First-principles data

1. PbCdSeTe (R3m), under uniaxial strain of +1.6% in the [0001] direction: revTPSS mean atomic volume 28.3 Å3/atom
2. AgAlCl4 (P-42c): PET-OMat-S (machine-learned potential) elastic modulus C44 3.79 GPa, Poisson's ratio (Voigt–Reuss–Hill average) 0.353, longitudinal wave velocity of the polycrystalline aggregate 2.120 km s⁻¹, aggregate shear-wave velocity V_S 1.011 km s⁻¹, Debye temperature Θ_D from the average sound velocity 106.6 K
3. Cs3ZnBr5 (I4/mcm), -4.5% biaxial strain in the (001) plane: HSE06@PBE theoretical minimum vertical band gap 4.952 eV
4. W2Mo (P-3m1), -1.5% isotropic strain within the (0001) plane: DFT (PBEsol) mean density of states in a window of roughly ±0.2 eV centred on E_F 0.493 states/eV per atom, mean Fermi velocity ⟨v_F⟩ 8.111 10⁵ m/s, ⟨σ_∥⟩ (tension positive) -8.099 GPa
5. NiAl (R-3m), -0.8% isotropic strain within the (0001) plane: EAM (force field) (remark: without LO-TO splitting) highest-frequency Γ mode without LO–TO splitting 374 cm^-1
6. TaMoSe4 (Pmmn), +3% isotropic strain within the (010) plane: PBE+D3(BJ) unit cell dimension a 3.453 Å, unit-cell edge length b 12.41 Å, lattice parameter c 5.995 Å, calculated density 7.664 g/cm^3, mean NN distance 2.570 Å, minimum first-shell distance around Mo 2.565 Å
7. Ba2AlTaO6 (P4/mmm): DFT (PBE) ΔE_f -2.93 eV per atom
8. Ba2ZrTiO6 (P4mm): SevenNet-0 (machine-learned potential) relative energy E_rel (reference: Fm-3m structure) -2.94 meV per atom
9. Ge3Si13 (Cm): DFT (PBEsol) directional harmonic mean hole mass ⟨1/m_h*⟩⁻¹ 0.190 mₑ
10. NaLiIn2Se4 (C2221): DFT (PBEsol) lowest ω_opt(Γ) (< 0 if imaginary) 14.61 cm^-1
11. Na2GeO3 (Cmc21), -3% isotropic strain within the (001) plane: GLLB-SC conduction-band effective mass 0.55 mₑ
12. cubic ZrO2, at 3 GPa: r²SCAN+rVV10 mean atomic volume 10.8 Å3/atom [lab value: ZrO2 (Fm-3m) at ambient pressure: volume = 11.34 Å³/atom (diffraction)]
13. HfNbO4 (C2/m): DFT (PBE) mean atomic volume 14.0 Å3/atom
14. Ca2AsCl (P3m1): DFT (PBEsol) elastic modulus C33 66.97 GPa, elastic modulus C44 3.76 GPa, Poisson's ratio (Voigt–Reuss–Hill average) 0.368
15. MoTe2, 2D sheet, uniaxial strain ε_yy = -0.8%, y in-plane and ⊥ shortest lattice vector: DFT (PBEsol) (remark: without LO-TO splitting) highest-frequency Γ mode without LO–TO splitting 296 cm^-1
16. Bi4SeTe5, sheet, +1.2% uniaxial strain in its plane, at right angles to a shortest lattice vector: HSE06@PBE theoretical band gap 1.19 eV
17. Ti2NbVO8 (Cm): r2SCAN meta-GGA maximum local spin moment 1.508 Bohr magnetons
18. LaScO3 (P3m1): RPBE directional harmonic mean hole mass ⟨1/m_h*⟩⁻¹ 1.911 mₑ
19. TiVO4 (I-4m2): DFT (PBEsol) mean atomic volume 10.9 Å3/atom
20. Ga3AlP4 (Amm2), +2% biaxial strain in the (001) plane: PBE0@PBE theoretical minimum vertical band gap 2.845 eV
21. GaP (P63mc), constrained to the InP lattice: GFN1-xTB (tight binding) polycrystalline shear modulus in the Voigt-Reuss-Hill approximation 28.48 GPa, E_Hill 64.51 GPa, elastic modulus C11 71.16 GPa, elastic modulus C12 11.92 GPa, elastic modulus C13 7.15 GPa, elastic modulus C33 68.95 GPa [lab value: unstrained GaP (F-43m): shear modulus = 56.5 GPa, Young's modulus = 139 GPa (polycrystal, 298 K)]
22. Sr5In4Al (P4/mmm): DFT (PBEsol) mean atomic volume 31.5 Å3/atom
23. tetragonal perovskite PbVO3, antiferromagnetic order between adjacent (110) planes: DFT (PBE) (remark: doubtful: it includes the strain energy of another functional's geometry) energy relative to the ferromagnetically initialized configuration -23.52 meV per V atom
24. GaAl3O6 (Cm), +2% uniaxial strain along [100], other dimensions held: DFT (PBE) directional harmonic mean hole mass ⟨1/m_h*⟩⁻¹ 4.275 mₑ, elastic strain energy 2.744 meV per atom, uniaxial stress σ (positive in tension) 4.734 GPa